Relaxed structures from a DFT study of K on Pb's site in PbZrO3 (Pbam)

They can include metastable forms and reference structures, such as a clean host or a free molecule. Learned potentials proposed many of the starting structures, and made any amorphous part.

A periodic cell (KO48Pb15Zr16, charge -1), relaxed in r2SCAN:
80
Lattice="-5.9157 0 8.2202 5.9157 0 8.2202 0 11.8259 0" pbc="T T T"
O -0.208 9.015 1.837
O 0.136 2.865 1.97
Zr 1.41 4.43 2.049
Zr -1.426 7.38 2.055
O 0.025 5.944 2.195
O -0.009 11.812 2.424
Pb 1.135 1.502 4.054
O -1.358 1.808 4.121
O 1.662 4.087 4.117
Pb -1.804 4.425 4.086
Pb 1.804 7.373 4.086
O -1.635 7.746 4.108
O 1.32 9.981 4.105
Pb -1.163 10.381 4.077
O -2.942 5.899 5.78
O 2.971 5.905 5.789
O 0.001 11.823 5.789
O 0.014 5.924 6.021
O -2.963 11.823 6.048
O 2.978 11.798 5.989
Zr 1.54 10.37 6.146
Zr -1.533 1.462 6.151
Zr 4.401 1.475 6.197
Zr 1.423 4.448 6.161
Zr -1.42 7.376 6.156
Zr -4.38 10.354 6.168
O 0.176 2.833 6.405
O -2.789 3.075 6.418
O 3.128 3.093 6.405
O -3.161 8.707 6.379
O 2.761 8.729 6.404
O -0.187 8.996 6.419
O -1.186 1.148 8.218
O 4.613 1.176 8.218
K -4.444 1.486 8.222
Pb 1.211 1.534 8.216
Pb -1.761 4.37 8.215
Pb 4.157 4.366 8.216
O -4.151 4.767 8.215
O 1.787 4.775 8.217
O -1.789 7.06 8.217
O 4.138 7.053 8.217
Pb -4.17 7.444 8.22
Pb 1.744 7.467 8.219
Pb -1.189 10.288 8.219
Pb 4.722 10.327 8.22
O -4.72 10.57 8.217
O 1.188 10.691 8.216
O 0.177 2.832 10.03
O -2.784 3.076 10.013
O 3.132 3.096 10.031
O 2.77 8.737 10.025
O -0.183 8.993 10.015
O -3.157 8.712 10.055
Zr 4.402 1.476 10.238
Zr -1.531 1.462 10.285
Zr 1.422 4.449 10.272
Zr -1.421 7.375 10.279
Zr -4.379 10.357 10.267
Zr 1.542 10.37 10.287
O -2.966 0.003 10.386
O 0.009 5.918 10.414
O 2.977 11.801 10.447
O 2.965 5.91 10.646
O 0 11.821 10.644
O -2.944 5.901 10.654
O -1.359 1.808 12.313
O 1.66 4.088 12.316
Pb -1.802 4.426 12.348
O -1.637 7.745 12.327
O 1.321 9.981 12.328
Pb 1.135 1.498 12.376
Pb 1.805 7.371 12.358
Pb -1.16 10.378 12.358
O -0.006 11.815 14.009
O 0.028 5.949 14.235
Zr 1.407 4.428 14.384
Zr -1.427 7.383 14.381
O 0.131 2.867 14.464
O -0.213 9.019 14.594

A periodic cell (KO48Pb15Zr16, charge +1), relaxed in r2SCAN with forces of up to 0.12 eV/Å left:
80
Lattice="-5.9157 0 8.2202 5.9157 0 8.2202 0 11.8259 0" pbc="T T T"
O -0.273 2.49 0.935
O -0.143 8.933 1.785
O -0.151 5.704 2.078
Zr -1.41 7.347 2.058
Zr -1.599 1.386 2.223
O -0.07 11.773 2.397
O -1.229 1.912 4.129
O 1.348 4.004 4.05
Pb -1.785 4.476 4.074
O -1.598 7.675 4.104
O 1.355 10.017 4.136
Pb 1.819 7.507 4.211
Pb -1.11 10.276 4.205
Pb 1.294 1.486 4.331
O -2.992 5.944 5.809
O 2.917 5.913 5.758
O -0.01 11.794 5.79
O -2.934 0.019 6.003
O 2.911 0.116 6.148
Zr 1.417 4.438 6.135
O -0.055 5.852 6.081
Zr -4.36 10.388 6.15
Zr -1.494 1.473 6.171
O 3.192 3.158 6.23
Zr -4.464 4.444 6.204
Zr -1.421 7.367 6.188
Zr 1.559 10.384 6.219
O 0.292 2.707 6.377
O -2.735 3.107 6.387
O 2.766 8.731 6.38
O -3.113 8.756 6.376
O -0.171 9.002 6.368
K -4.244 1.391 8.098
O -1.192 1.175 8.223
Pb -1.739 4.41 8.19
O 1.699 4.667 8.213
O -4.132 4.782 8.217
O -1.78 7.039 8.237
O 4.123 7.086 8.21
Pb -4.169 7.561 8.218
Pb -1.226 10.306 8.246
O -4.663 10.577 8.221
O 1.158 10.696 8.233
Pb 1.235 1.519 8.3
O 4.843 1.515 8.337
Pb 4.167 4.418 8.321
Pb 1.749 7.425 8.291
Pb 4.825 10.246 8.27
O -2.931 3.011 10.001
O -3.124 8.759 10.047
O 2.801 8.752 10.044
O -0.166 8.98 10.014
O 0.159 2.794 10.142
O 3.135 3.104 10.168
Zr -1.57 1.491 10.278
Zr 1.395 4.459 10.284
Zr -4.332 4.572 10.314
Zr -1.424 7.408 10.296
Zr 1.51 10.336 10.296
Zr -4.376 10.397 10.293
O 2.873 0.03 10.379
O -0.038 5.915 10.432
O -2.945 11.812 10.384
O 2.891 5.959 10.566
O -0.05 11.794 10.628
O -3.015 5.952 10.658
Pb 1.144 1.614 12.303
O -1.386 1.742 12.335
O 1.615 4.132 12.331
Pb 1.81 7.373 12.347
O -1.663 7.766 12.342
O 1.279 9.987 12.339
Pb -1.16 10.441 12.308
Pb -1.568 4.467 12.635
O -0.042 11.791 14.103
O -0.092 5.838 14.178
Zr -1.456 1.507 14.361
O 0.165 2.861 14.373
Zr -1.423 7.41 14.399
O -0.147 8.956 14.684

A periodic cell (KO48Pb15Zr16, charge +3), relaxed in r2SCAN with forces of up to 0.13 eV/Å left:
80
Lattice="-5.9157 0 8.2202 5.9157 0 8.2202 0 11.8259 0" pbc="T T T"
O -0.406 2.759 0.72
O -0.121 8.826 1.69
O -0.374 5.395 1.859
Zr -1.575 1.361 2.189
O -0.044 11.819 2.34
O -1.244 1.917 4.091
O 1.466 4.024 4.086
Pb -1.784 4.465 4.129
Pb 1.79 7.511 4.127
O -1.471 7.58 4.073
O 1.387 10.042 4.143
Pb 1.321 1.437 4.318
Pb -1.089 10.252 4.295
O 2.861 5.968 5.698
O -3.002 5.964 5.808
O -0.023 11.771 5.796
O -2.945 0.056 5.974
Zr 1.437 4.469 6.14
Zr -4.344 10.393 6.146
O 2.858 0.22 6.178
Zr -1.464 1.483 6.165
O -0.067 5.797 6.162
Zr -1.41 7.369 6.191
Zr 1.596 10.395 6.235
O -3.079 8.763 6.298
O -0.127 8.989 6.344
O 0.384 2.687 6.355
O -2.674 3.146 6.355
O 2.858 8.784 6.543
O 3.447 3.38 6.636
K -4.257 1.406 8.127
O -1.194 1.197 8.22
Pb -1.729 4.43 8.173
O -4.109 4.773 8.197
O 4.074 6.666 8.166
O -1.744 7.054 8.234
Pb -4.194 7.567 8.203
Pb 4.833 10.237 8.231
O -4.616 10.553 8.204
O 1.16 10.716 8.245
Pb 1.246 1.498 8.311
O 4.912 1.558 8.334
O 1.757 4.756 8.272
Pb 1.668 7.444 8.253
Pb -1.214 10.358 8.271
Pb 4 4.484 8.533
O 2.898 8.771 9.91
O -2.976 2.993 9.997
O -0.118 8.947 10.015
O 3.15 3.173 10.085
O -3.119 8.759 10.07
O 0.136 2.803 10.18
Zr -1.568 1.499 10.298
Zr -4.362 4.513 10.28
Zr 4.421 7.347 10.291
Zr -1.451 7.436 10.278
Zr 1.524 10.329 10.305
Zr -4.369 10.397 10.275
O 2.869 0.071 10.412
Zr 1.311 4.488 10.354
O -2.93 11.789 10.37
O -0.158 5.859 10.549
O -3.114 5.981 10.613
O 2.799 6 10.595
O -0.064 11.777 10.628
O 1.683 4.097 12.33
O -1.688 7.763 12.349
O 1.284 9.991 12.33
Pb -1.171 10.455 12.292
Pb 1.221 1.587 12.358
O -1.537 1.798 12.37
Pb -1.599 4.541 12.542
Pb 1.72 7.329 12.46
O -0.079 5.827 14.105
O -0.078 11.778 14.116
O 0.279 2.766 14.307
Zr -1.425 1.535 14.366
Zr 1.443 4.425 14.431
Zr -1.451 7.375 14.369
O -0.129 8.885 14.732

A periodic cell (KO48Pb15Zr16, charge +2, atomic moments summing to 0.9 μB), relaxed in r2SCAN:
80
Lattice="-5.9157 0 8.2202 5.9157 0 8.2202 0 11.8259 0" pbc="T T T"
O -0.353 2.589 0.795
O -0.13 8.89 1.747
O -0.207 5.622 2.052
Zr -1.432 7.334 2.076
O -0.063 11.805 2.358
O -1.244 1.915 4.11
O 1.446 4.002 4.077
Pb -1.787 4.481 4.119
O -1.572 7.654 4.1
O 1.367 10.032 4.138
Pb 1.818 7.52 4.163
Pb -1.101 10.268 4.243
Pb 1.303 1.457 4.328
O 2.889 5.939 5.736
O -3.005 5.95 5.812
O -0.022 11.782 5.788
O -2.937 0.03 5.997
O 2.872 0.172 6.144
Zr 1.413 4.46 6.131
O -0.087 5.813 6.103
Zr -4.354 10.388 6.148
Zr -1.483 1.476 6.167
Zr -1.419 7.378 6.196
Zr 1.571 10.388 6.226
O 0.337 2.693 6.352
O -2.705 3.127 6.375
O 3.298 3.241 6.415
O -3.101 8.755 6.354
O -0.149 8.996 6.356
O 2.817 8.765 6.453
K -4.243 1.392 8.11
O -1.188 1.187 8.216
Pb -1.738 4.429 8.178
O 1.717 4.713 8.233
O -4.131 4.77 8.216
O 4.104 6.901 8.201
O -1.765 7.04 8.238
Pb -4.191 7.571 8.215
O -4.639 10.561 8.215
O 1.161 10.713 8.236
Pb 1.247 1.507 8.295
O 4.855 1.497 8.326
Pb 1.725 7.452 8.282
Pb 4.827 10.24 8.258
Pb -1.215 10.344 8.267
Pb 4.058 4.453 8.381
O -2.947 3.005 9.996
O 2.861 8.781 9.959
O -0.129 8.958 10.006
O 3.15 3.141 10.113
O -3.118 8.76 10.069
O 0.165 2.788 10.168
Zr -1.571 1.5 10.276
Zr 1.363 4.476 10.317
Zr -4.336 4.564 10.309
Zr -1.427 7.419 10.285
Zr 1.522 10.33 10.301
Zr -4.373 10.402 10.284
O 2.851 0.072 10.404
Zr 4.319 1.378 10.432
O -2.942 11.808 10.369
O -0.088 5.885 10.485
O 2.846 5.986 10.59
O -0.069 11.77 10.617
O -3.04 5.968 10.65
Pb 1.168 1.613 12.306
O -1.444 1.756 12.342
O 1.65 4.109 12.333
O -1.668 7.764 12.347
O 1.289 9.986 12.334
Pb -1.163 10.449 12.292
Pb 1.781 7.345 12.406
Pb -1.6 4.502 12.595
O -0.07 11.759 14.114
O -0.1 5.814 14.153
Zr -1.436 1.502 14.345
O 0.223 2.798 14.347
Zr 1.438 4.426 14.436
Zr -1.433 7.393 14.387
O -0.128 8.906 14.723

A periodic cell (KO48Pb15Zr16, charge -1), relaxed in r2SCAN:
80
Lattice="-5.9157 0 8.2202 5.9157 0 8.2202 0 11.8259 0" pbc="T T T"
O 0.15 2.85 1.76
O -0.15 8.952 1.784
Zr 1.412 4.434 2.064
Zr -1.421 7.379 2.059
O -0.008 5.903 2.195
O -0.077 11.746 2.328
K 1.44 1.449 4.106
O -1.479 1.788 4.106
O 1.652 4.125 4.106
Pb -1.818 4.404 4.094
Pb 1.818 7.381 4.108
O -1.638 7.763 4.106
O 1.297 10.02 4.107
Pb -1.149 10.43 4.111
O -2.955 5.903 5.772
O 2.963 5.918 5.793
O -0.075 11.747 5.888
O -2.99 0.024 6.048
O 0 5.912 6.019
O 2.957 11.823 6.018
Zr -1.506 1.465 6.132
Zr 1.41 4.436 6.147
Zr 4.383 1.458 6.163
Zr -1.42 7.376 6.154
Zr -4.381 10.363 6.163
Zr 1.531 10.371 6.158
O -2.78 3.091 6.426
O 3.125 3.077 6.393
O -3.142 8.736 6.398
O 2.764 8.73 6.391
O -0.152 8.953 6.428
O 0.146 2.854 6.455
O -1.183 1.143 8.233
O 4.734 1.146 8.201
Pb -4.704 1.548 8.211
Pb 1.205 1.544 8.222
Pb -1.75 4.356 8.213
Pb 4.166 4.36 8.219
O -4.14 4.776 8.219
O 1.776 4.774 8.215
O -1.784 7.061 8.214
O 4.131 7.057 8.22
Pb -4.172 7.455 8.239
Pb 1.744 7.455 8.199
Pb -1.196 10.325 8.161
O -4.727 10.674 8.212
O 1.188 10.674 8.222
Pb 4.718 10.325 8.273
O 0.187 2.821 10.037
O -2.789 3.076 10.034
O 3.143 3.103 10.019
O -3.15 8.733 10.048
O 2.779 8.743 10.031
O -0.192 9.014 10.034
Zr -1.534 1.458 10.272
Zr 4.411 1.466 10.301
Zr 1.423 4.451 10.267
Zr -1.42 7.388 10.265
Zr -4.386 10.37 10.275
Zr 1.535 10.363 10.273
O 2.923 0.027 10.387
O 0.007 5.922 10.416
O -2.956 11.819 10.418
O -2.957 5.92 10.639
O -0.002 0.002 10.663
O 2.954 5.91 10.662
Pb 1.184 1.458 12.33
O -1.358 1.832 12.326
O 1.639 4.065 12.327
Pb -1.813 4.459 12.33
Pb 1.81 7.383 12.332
O -1.627 7.742 12.328
O 1.326 9.991 12.327
Pb -1.151 10.361 12.325
O -0.002 0.001 13.992
O 0.009 5.924 14.238
Zr 1.427 4.45 14.386
Zr -1.42 7.387 14.39
O 0.187 2.823 14.617
O -0.193 9.014 14.621

A periodic cell (KO48Pb15Zr16, charge +1), relaxed in r2SCAN with forces of up to 0.18 eV/Å left:
80
Lattice="-5.9157 0 8.2202 5.9157 0 8.2202 0 11.8259 0" pbc="T T T"
O 0.118 2.864 1.658
O -0.253 9.167 1.894
Zr 1.393 4.415 2.037
Zr -1.4 7.433 2.046
O 0.029 5.963 2.152
O -0.469 0.488 3.23
O -1.227 1.548 3.991
O 1.637 4.15 4.087
Pb -1.835 4.58 4.058
O -1.608 7.67 4.105
O 1.255 10.134 4.068
K 1.584 1.497 4.225
Pb 1.795 7.239 4.166
Pb -1.195 10.255 4.304
O -2.927 5.87 5.759
O 2.995 5.877 5.804
O 0.027 5.897 5.951
O -0.085 11.706 6.011
O -2.969 0.003 6.073
Zr 1.413 4.388 6.149
Zr 1.567 10.369 6.121
O 3.014 11.788 6.057
Zr -1.471 1.428 6.215
Zr 4.413 1.466 6.154
Zr -1.41 7.333 6.169
Zr -4.377 10.366 6.199
O -2.781 3.026 6.329
O 2.767 8.709 6.342
O 0.144 2.822 6.437
O 3.111 3.035 6.423
O -3.133 8.724 6.37
O -0.16 8.945 6.355
Pb 4.163 4.53 8.127
Pb -4.159 7.298 8.14
Pb -1.144 10.3 8.136
Pb 4.639 10.269 8.146
O 4.815 0.998 8.195
O -1.238 1.164 8.238
Pb -4.601 1.549 8.151
Pb -1.737 4.335 8.201
O -4.098 4.766 8.19
O 1.763 4.821 8.194
O -1.781 7.012 8.204
O 4.15 7.127 8.214
Pb 1.746 7.481 8.208
O 1.219 10.579 8.206
Pb 1.195 1.499 8.25
O -4.807 10.729 8.263
O 0.164 2.827 10.027
O 3.098 3.149 9.998
O -3.116 8.737 10
Zr 4.302 1.583 10.063
O -2.785 3.098 10.056
O 2.763 8.723 10.099
O -0.172 9.001 10.06
O 2.874 0.105 10.248
Zr 1.396 4.462 10.246
Zr -1.586 1.425 10.288
Zr -1.409 7.379 10.263
Zr -4.31 10.235 10.26
Zr 1.546 10.372 10.264
O -3.101 0.061 10.382
O 0.004 5.93 10.401
O -0.026 0.002 10.62
O -2.966 5.925 10.634
O 2.992 5.921 10.645
Pb -1.822 4.451 12.238
Pb 1.156 1.436 12.285
O -1.378 1.81 12.328
O 1.606 4.095 12.298
Pb 1.812 7.437 12.274
O -1.601 7.714 12.316
O 1.355 10.032 12.337
Pb -1.104 10.322 12.344
O 0.026 0.008 13.973
Zr 1.433 4.421 14.336
O 0.041 5.931 14.332
Zr -1.409 7.38 14.349
O 0.175 2.819 14.627
O -0.196 9.034 14.573

A periodic cell (KO48Pb15Zr16, charge +3), relaxed in r2SCAN with forces of up to 0.16 eV/Å left:
80
Lattice="-5.9157 0 8.2202 5.9157 0 8.2202 0 11.8259 0" pbc="T T T"
O 0.158 2.791 1.74
O -0.213 9.159 1.81
Zr -1.425 7.49 2.038
Zr 1.37 4.439 2.057
O -0.011 5.977 2.286
O -0.677 0.211 3.304
O -1.225 1.416 3.963
Pb -1.792 4.515 3.993
O 1.656 4.178 4.095
O -1.625 8.189 4.13
O 1.135 10.066 4.104
K 1.506 1.498 4.178
Pb 1.747 7.229 4.193
Pb -1.063 10.242 4.64
O -2.835 5.849 5.644
O -2.626 11.44 5.724
O 3.048 5.849 5.846
O 0.07 5.993 5.89
O 0.032 11.758 5.954
O 3.1 11.752 6.024
Zr 1.402 4.399 6.146
Zr -1.44 1.461 6.212
Zr -1.466 7.312 6.218
Zr -4.38 10.329 6.187
Zr 1.655 10.394 6.194
O -2.877 2.901 6.301
O 2.751 8.68 6.322
O -0.267 9.05 6.349
O 0.075 2.85 6.361
O 3.064 3.001 6.428
O -3.246 8.601 6.394
Pb 4.165 4.497 8.04
Pb 4.659 10.278 8.146
O 4.814 1.013 8.202
O -1.311 1.145 8.207
Pb -4.633 1.601 8.159
O -4.105 4.774 8.189
O 1.759 4.846 8.192
O -1.767 7.025 8.2
O 4.189 7.151 8.233
Pb -4.23 7.326 8.206
Pb 1.736 7.461 8.195
O 1.21 10.592 8.199
O -4.712 10.731 8.236
Pb 1.211 1.47 8.302
Pb -1.757 4.322 8.278
Pb -1.182 10.297 8.284
O 0.165 2.834 10.008
O 3.112 3.151 9.965
O 2.768 8.745 10.013
O -3.081 8.776 10.039
O -0.168 8.995 10.047
Zr 4.281 1.574 10.065
O -2.788 3.118 10.073
O 2.781 0.173 10.193
Zr 1.395 4.463 10.243
Zr -1.617 1.417 10.286
Zr -1.418 7.363 10.287
Zr -4.324 10.235 10.26
Zr 1.552 10.357 10.268
O -3.144 0.08 10.434
O 0.014 5.929 10.386
O -2.963 5.921 10.601
O -0.065 11.815 10.551
O 3.028 5.975 10.755
Pb 1.173 1.442 12.193
Pb -1.815 4.42 12.227
O -1.348 1.804 12.316
O 1.598 4.078 12.285
Pb 1.712 7.446 12.337
O -1.55 7.717 12.323
O 1.319 10.014 12.312
Pb -1.104 10.283 12.345
O 0.174 0.102 14.022
Zr 1.442 4.413 14.317
O 0.147 6.021 14.307
Zr -1.469 1.486 14.356
Zr -1.4 7.37 14.352
O -0.211 9.082 14.544
O 0.087 2.94 14.684

A periodic cell (KO48Pb15Zr16, charge +2, atomic moments summing to 0.9 μB), relaxed in r2SCAN with forces of up to 0.23 eV/Å left:
80
Lattice="-5.9157 0 8.2202 5.9157 0 8.2202 0 11.8259 0" pbc="T T T"
O 0.149 2.81 1.699
O -0.213 9.134 1.837
Zr 1.38 4.43 2.048
Zr -1.414 7.457 2.041
O -0.021 5.936 2.226
O -0.584 0.413 3.303
O -1.247 1.538 3.984
Pb -1.815 4.55 3.995
O 1.644 4.157 4.09
O -1.633 7.847 4.117
O 1.23 10.119 4.079
K 1.559 1.488 4.213
Pb 1.765 7.236 4.203
Pb -1.156 10.241 4.48
O -2.86 5.84 5.712
O 3.04 5.85 5.821
O 0.09 5.974 5.918
O -2.785 11.648 5.913
O -0.015 11.761 5.983
O 3.072 11.751 6.037
Zr 1.412 4.383 6.146
Zr 1.597 10.386 6.143
Zr -1.456 1.449 6.234
Zr -1.424 7.311 6.195
Zr -4.381 10.364 6.199
O 2.738 8.681 6.324
O -0.237 9.02 6.325
O 0.094 2.861 6.417
O -2.85 2.955 6.354
O 3.074 3.002 6.434
O -3.205 8.655 6.356
Pb 4.166 4.512 8.068
Pb 4.651 10.262 8.147
O 4.807 1.001 8.193
O -1.265 1.151 8.233
Pb -4.628 1.586 8.162
Pb -1.748 4.328 8.237
O -4.105 4.777 8.194
O 1.763 4.837 8.19
O -1.78 7.025 8.201
O 4.163 7.139 8.212
Pb -4.191 7.317 8.175
Pb 1.744 7.467 8.206
Pb -1.152 10.283 8.231
O 1.214 10.588 8.199
O -4.763 10.725 8.247
Pb 1.201 1.471 8.263
Zr 4.285 1.581 10.048
O 0.182 2.812 10.032
O 3.115 3.163 9.976
O -3.076 8.77 10.003
O 2.788 8.751 10.036
O -0.155 8.984 10.049
O -2.776 3.114 10.065
O 2.818 0.151 10.233
Zr 1.394 4.468 10.238
Zr -1.603 1.415 10.289
Zr -1.418 7.37 10.277
Zr -4.315 10.229 10.263
Zr 1.549 10.352 10.266
O -3.133 0.08 10.395
O -0.032 5.892 10.388
O -2.978 5.929 10.615
O -0.046 11.815 10.584
O 2.991 5.946 10.691
Pb 1.165 1.429 12.202
Pb -1.819 4.439 12.21
O -1.371 1.81 12.32
O 1.609 4.08 12.291
O -1.578 7.722 12.318
O 1.355 10.024 12.326
Pb 1.781 7.446 12.351
Pb -1.1 10.299 12.374
O 0.107 0.069 13.995
Zr 1.442 4.413 14.327
O 0.129 6.007 14.313
Zr -1.401 7.367 14.348
Zr -1.483 1.472 14.36
O -0.226 9.074 14.541
O 0.107 2.904 14.678

A periodic cell (KO48Pb15Zr16, charge +3), relaxed in r2SCAN with forces of up to 0.15 eV/Å left:
80
Lattice="-5.9157 0 8.2202 5.9157 0 8.2202 0 11.8259 0" pbc="T T T"
O 0.065 2.885 1.894
O -0.329 9.121 1.946
Zr -1.439 1.501 2.124
Zr 1.428 4.421 2.068
Zr -1.442 7.327 2.052
O 0.073 6.018 2.244
O 0.07 11.808 2.477
Pb -1.01 10.346 3.778
Pb 1.766 7.319 3.992
K 1.484 1.523 4.102
O -1.532 1.732 4.142
O 1.287 9.938 4.135
O 1.689 4.237 4.167
O -1.566 8.212 4.158
Pb -1.713 4.38 4.288
O -0.469 11.254 5.722
O -2.993 6 5.783
O -0.208 5.715 5.931
O 2.765 0.096 6.062
Zr -1.549 1.427 6.149
O 2.729 6.2 6.056
O -3.219 0.214 6.174
Zr 4.346 1.425 6.201
Zr 1.389 4.424 6.158
Zr -1.436 7.365 6.204
Zr -4.354 10.307 6.16
Zr 1.549 10.326 6.195
O 0.222 2.731 6.432
O -2.712 3.119 6.398
O 3.136 3.158 6.491
O -2.93 8.883 6.549
O 2.983 8.912 6.551
O 0.32 8.428 6.828
Pb 1.961 7.361 7.883
Pb -4.658 1.411 8.139
O -1.159 1.066 8.22
Pb 4.257 4.299 8.227
O -4.162 4.739 8.246
O -1.755 6.994 8.235
O 4.234 7.041 8.244
Pb -4.147 7.421 8.227
Pb 4.697 10.321 8.177
Pb -1.272 10.365 8.224
O 1.167 10.775 8.217
O 4.681 1.119 8.26
Pb 1.273 1.54 8.268
Pb -1.709 4.366 8.267
O 1.708 5.167 8.281
O -4.702 10.657 8.259
O 2.48 8.458 9.725
O 3.043 3.003 9.927
O 0.104 2.966 9.986
O -3.204 8.65 10.086
O -2.803 3.039 10.151
O -0.276 9.096 10.172
Zr -1.449 1.462 10.284
Zr 1.472 4.439 10.348
Zr -1.4 7.35 10.274
Zr 1.494 10.291 10.259
Zr -4.286 10.37 10.257
O -2.789 11.705 10.402
O 0.159 0.067 10.633
O -2.901 5.87 10.604
O 0.106 6 10.57
O 3.32 11.319 10.694
O 3.067 5.921 10.853
Pb -1.753 4.309 12.222
Pb 1.639 7.275 12.271
O -1.632 7.718 12.35
O 1.362 9.979 12.339
Pb -1.146 10.319 12.256
O -1.388 1.808 12.361
O 1.61 4.057 12.361
Pb 1.24 1.417 12.528
O -0.102 11.754 14.101
O -0.053 5.813 14.214
Zr -1.325 7.375 14.334
Zr 1.43 4.414 14.413
O 0.213 2.753 14.624
O -0.026 8.895 14.653

A periodic cell (KO48Pb15Zr16, charge +2, atomic moments summing to 0.9 μB), relaxed in r2SCAN with forces of up to 0.12 eV/Å left:
80
Lattice="-5.9157 0 8.2202 5.9157 0 8.2202 0 11.8259 0" pbc="T T T"
O -0.318 3.381 1.454
O -0.231 9.022 1.748
Zr 1.417 4.468 2.058
Zr -1.393 7.377 2.07
O 0.267 6.173 2.228
O 0.005 0.067 2.369
O -1.454 2.03 4.042
Pb 1.725 7.388 3.954
K 1.471 1.429 4.137
O 1.631 4.061 4.097
O -1.622 7.673 4.058
O 1.304 10.033 4.105
Pb -1.121 10.384 4.077
Pb -1.884 4.358 4.275
O -2.947 5.861 5.729
O 2.904 5.943 5.729
O -0.141 11.693 5.865
O -3.09 0.146 5.972
O -0.097 5.782 5.982
O 2.88 0.099 6.117
Zr 1.408 4.453 6.134
Zr -4.396 10.344 6.142
Zr -1.437 1.466 6.152
Zr 4.409 1.466 6.182
Zr -1.417 7.385 6.151
O -3.124 8.72 6.247
Zr 1.561 10.359 6.152
O 0.265 2.774 6.427
O -2.691 3.165 6.356
O -0.074 8.881 6.394
O 2.89 8.785 6.544
O 3.388 3.296 6.686
Pb -4.597 1.443 8.119
Pb 4.676 10.314 8.142
O 4.806 1.098 8.21
O -1.285 1.151 8.207
Pb -1.763 4.36 8.234
O -4.149 4.835 8.19
O 1.747 4.848 8.246
O 4.226 6.585 8.217
O -1.773 7.083 8.192
Pb 1.62 7.463 8.159
Pb -1.197 10.362 8.155
O 1.169 10.646 8.212
O -4.676 10.711 8.188
Pb 1.233 1.511 8.285
Pb -4.231 7.418 8.258
Pb 3.949 4.394 8.548
O 2.889 2.884 9.788
O -3.019 2.942 9.958
O -0.002 2.925 10.02
O 2.744 8.608 9.962
O -0.233 9.057 10.039
O -3.225 8.657 10.118
Zr 4.388 1.419 10.227
Zr 1.535 10.331 10.247
Zr -1.577 1.473 10.301
Zr 1.315 4.409 10.32
Zr -1.419 7.389 10.252
Zr -4.397 10.382 10.255
O 0.122 6.027 10.422
O -2.885 11.712 10.413
O 3.002 11.777 10.404
O 3.289 5.512 10.539
O 0.02 0.025 10.618
O -2.868 5.825 10.61
Pb -1.194 10.378 12.19
O 1.689 4.042 12.312
O -1.555 7.717 12.324
O 1.317 9.957 12.298
Pb 1.274 1.414 12.444
O -1.535 1.829 12.357
Pb -1.789 4.505 12.389
Pb 1.739 7.488 12.432
O -0.059 11.776 13.993
O -0.008 5.873 14.128
Zr -1.449 7.352 14.341
Zr 1.385 4.44 14.411
O 0.321 2.697 14.505
O -0.116 8.907 14.683

A periodic cell (KO48Pb15Zr16, charge +1), relaxed in r2SCAN with forces of up to 0.10 eV/Å left:
80
Lattice="-5.9157 0 8.2202 5.9157 0 8.2202 0 11.8259 0" pbc="T T T"
O -0.33 3.376 1.486
O -0.234 9.019 1.758
Zr 1.416 4.472 2.063
Zr -1.418 7.376 2.058
O 0.235 6.157 2.237
O 0.009 0.04 2.349
Pb 1.725 7.396 3.956
K 1.458 1.42 4.137
O -1.487 1.814 4.058
O 1.621 4.055 4.098
O -1.636 7.631 4.061
O 1.307 10.046 4.112
Pb -1.11 10.432 4.081
Pb -1.757 4.425 4.215
O 2.904 5.941 5.721
O -2.97 5.907 5.801
O -0.151 11.666 5.912
O -3.11 0.145 6.04
O 2.878 0.106 6.114
Zr -1.462 1.484 6.117
Zr 1.412 4.458 6.139
O -0.057 5.828 6.05
Zr -4.407 10.352 6.143
Zr 4.413 1.474 6.194
Zr -1.419 7.381 6.168
O -3.119 8.745 6.249
Zr 1.561 10.358 6.162
O 0.245 2.782 6.402
O -2.716 3.135 6.41
O -0.07 8.881 6.401
O 2.883 8.778 6.549
O 3.394 3.304 6.691
Pb -4.585 1.459 8.093
Pb -1.202 10.403 8.112
O -1.259 1.139 8.223
O 4.812 1.095 8.205
Pb -1.77 4.358 8.233
O -4.164 4.837 8.204
O 1.727 4.819 8.232
O 4.243 6.603 8.187
O -1.783 7.101 8.209
Pb -4.229 7.417 8.244
Pb 1.626 7.448 8.157
Pb 4.676 10.336 8.18
O 1.162 10.649 8.216
O -4.683 10.695 8.193
Pb 1.209 1.524 8.287
Pb 3.936 4.41 8.562
O 2.898 2.894 9.82
O 2.754 8.636 9.943
O -3.018 2.942 9.963
O 0.01 2.926 10.029
O -3.238 8.652 10.127
O -0.242 9.068 10.057
Zr 1.528 10.328 10.249
Zr 4.378 1.415 10.251
Zr -1.569 1.481 10.298
Zr 1.323 4.439 10.337
Zr -1.424 7.407 10.258
Zr -4.397 10.384 10.251
O 3.002 11.758 10.337
O 3.213 5.585 10.445
O 0.088 6.022 10.426
O -2.877 11.712 10.423
O 0.028 0.039 10.637
O -2.887 5.836 10.621
Pb -1.192 10.395 12.182
O 1.688 4.071 12.313
O -1.583 7.727 12.324
O 1.33 9.969 12.301
Pb 1.262 1.453 12.444
O -1.524 1.831 12.36
Pb -1.773 4.524 12.395
Pb 1.759 7.481 12.475
O -0.062 11.784 13.989
O -0.018 5.865 14.113
Zr -1.442 7.358 14.341
Zr 1.425 4.46 14.393
O 0.327 2.706 14.497
O -0.115 8.905 14.67
